Computed values

## Cs₂SiS₃ in #12, -2.25% uniaxial strain parallel to [010]
SCAN+rVV10 results
energy relative to the unstrained cell: 2.280 meV/atom
uniaxial stress, positive in tension: -1.017 GPa

## MoTi₂Ta₂P₅ in #187
PET-OMat-S (machine-learned potential) results
energy of formation: -0.9 eV per atom

## AuAgTi₄Zr₆ in #139
r2SCAN meta-GGA results
density of states within about 0.4 eV of the Fermi level: 1.084 states/eV per atom

## CdY2Ag in P4/mmm
HISS results
remark: without LO-TO splitting
top optical phonon: 154 cm⁻¹

## SiN₂ in #205, biaxially strained by -1.2% in the (001) plane
TASK results
calculated smallest direct gap: 6.837 eV

## ZnVSe₂ in #115
rVV10 results
energy of formation: -0.3 eV per atom

## AlGaIn₃P₅ in #8
GFN1-xTB (tight binding) results
elastic Debye temperature: 317.9 K

## InPd₃ in #221, ε = +2% along [001], all other strain components zero
DFT (PBEsol) results
lowest optical phonon at the zone centre (negative if imaginary): 115.6 cm⁻¹

## CoTeI in Pmmn
r²SCAN+rVV10 results
volume: 26 Å³ per atom

## Sn₂HfTe₆ in #164
vdW-DF3-opt2 results
lowest optical phonon at the zone centre (negative if imaginary): 14.03 cm⁻¹

## BiK₂IO₆ in #225
MACE-MPA-0 (machine-learned potential) results
volume: 15 Å³ per atom

## VNiCoSi₃ in #24
PET-OMat-S (machine-learned potential) results
bulk modulus: 157 GPa

## ordered As₂Se₀.₅S₀.₅ in #2
r²SCAN+rVV10 results
remark: without LO-TO splitting
top optical phonon: 377 cm⁻¹

## CuBa₄NaC₂O₁₀ in #121, at 3 GPa
r2SCAN meta-GGA results
remark: without LO-TO splitting
top optical phonon: 1460 cm⁻¹

## ZrLi₂O₃ in #15
HSE06 hybrid DFT results
calculated smallest direct gap: 6.377 eV
lab value: smallest direct gap = 5.5 eV (powder, UV-vis diffuse reflectance)

## VGaBa₂O₆ in #225
r2SCAN meta-GGA results
mean electron mass: 1.74 electron masses

## LiO2Cl in C2/c
MACE-MPA-0 (machine-learned potential) results
shear modulus (Hill average): 16.93 GPa
Young's modulus (Hill average): 43.73 GPa
Poisson's ratio (Hill average): 0.292
longitudinal speed of sound in a polycrystal: 4.853 km/s
transverse speed of sound in a polycrystal: 2.631 km/s
elastic Debye temperature: 375.4 K

## NiW in #51
vdW-DF2 results
energy of formation: 0.0 eV per atom

## 2H-CuYO₂ in #194
MACE-MPA-0 (machine-learned potential) results
volume: 16 Å³ per atom

## Mg3Y2Sc in P4/mmm
r2SCAN meta-GGA results
bulk modulus: 46 GPa

## RbNaAu4P2 in I-4
DFT (PBEsol) results
remark: doubtful
mean electron mass: 0.10 electron masses

## BeCaSrP₂ in #36
DFT (PBEsol) results
bulk modulus: 59 GPa

## Ga₂PdY₃ in #123
mBEEF results
energy of formation: -0.8 eV per atom

## Al₂Fe₂YC in #123
PET-OMat-S (machine-learned potential) results
highest zone-centre vibration of the computed cell: 713.9 cm⁻¹